First-principles data

RuSrO3 (space group I4/mcm, No. 140), -1.2% (100) biaxial strain by r²SCAN -> c-axis lattice parameter 7.897 angstrom, density ρ 6.531 g/cc, mean nearest-neighbour distance 2.092 angstrom, shortest Sr–neighbor distance in the first coordination shell 2.552 angstrom, distance from strontium to the furthest atom in its first coordination sphere 3.022 angstrom, out-of-plane strain normal to (100) 1.150 %; vs experimental value: unstrained RuSrO3 (orthorhombic, Pnma): density = 6.484 g/cm³
Ti (space group R-3m), -0.8% uniaxial strain along [1-100] by r²SCAN -> c-axis lattice parameter 21.10 angstrom, density ρ 4.591 g/cc, mean nearest-neighbour distance 2.872 angstrom, shortest Ti–neighbor distance in the first coordination shell 2.872 angstrom, distance from titanium to the furthest atom in its first coordination sphere 2.937 angstrom, mean lateral strain ε_lat 0.247 %; vs experimental value: unstrained Ti (α, hexagonal, P63/mmc): density = 4.5 g/cm³
Li2HPS4 (space group P1, No. 1), uniaxial strain ∥ [100]: -3% by HSE -> c-axis lattice parameter 6.434 angstrom, density ρ 1.900 g/cc, mean nearest-neighbour distance 1.945 angstrom, mean lateral strain ε_lat 1.260 %
NaH6PO6 (space group P2_12_12_1, No. 19), P = 2.5 GPa by r²SCAN (remark: doubtful: two programs disagree under PBEsol) -> c-axis lattice parameter 11.25 angstrom; vs experimental value: NaH6PO6 (P212121): a = 6.606, b = 7.275, c = 11.384 Å (diffraction, on the paper's own axes)